compound, space group, system, method, remark, result, observed
hexagonal NiSe, P63/mmc, -, r²SCAN, -, ab-plane electron-phonon resistivity at 300 K 38.59 μΩ·cm; e-ph resistivity at 300 K (I ∥ c) 22.40 μΩ·cm; electron-phonon coupling parameter 0.798; electron mean free path λ (300 K) 3.806 nm, -
NaCl-type CsF, -, -, LDA, -, B0 34 GPa, bulk modulus = 25 GPa
ScGaN2, P3m1, -, LDA, -, formation energy from the elements -1.4 eV/atom, -
Ge, -, +0.75% biaxial strain parallel to (001), PW91, -, calculated energy band gap 0.0 eV, -
hexagonal Mg3TiB8, "P6/mmm, #191", -, r²SCAN, doubtful: it includes the strain energy of another functional's geometry, formation energy from the elements -0.4 eV/atom, -
CdCl2-type CdBr2, -, uniaxial [11-20] strain of +4.5%, HSE06@PBE, -, calculated lowest direct bandgap 3.783 eV, unstrained CdBr2 (R-3m): band gap = 4.5 eV
MgZnO2, P4/mmm, +0.8% biaxial strain in the (110) plane, r²SCAN, -, strain-induced change in total energy 1.063 meV atom⁻¹; mean in-plane stress σ∥ (positive = tensile) 2.276 GPa, -
cubic ZrN, -, uniaxial [110] strain of +1%, vdW-DF2, -, cell volume per atom 13 Å³/atom, unstrained ZrN (Fm-3m): volume = 11.99 Å³/atom (diffraction)